DFT results

Crystal  Symmetry  System  Functional  Calculated band gap [eV]  experiment
monoclinic MgGeO$_3$ (1 0 0) surface  C2/m  6.2 Å thick film  DFT-PBEsol  3.5  bulk MgGeO3 (Pbca): optical gap = 5.68 eV (polycrystal, 295 K, diffuse reflectance)
trigonal ordered In$_{0.5}$Ga$_{0.5}$Se  P3m1  ultrathin sheet, 1-layer-thick film  PBE0@PBE  3.0  -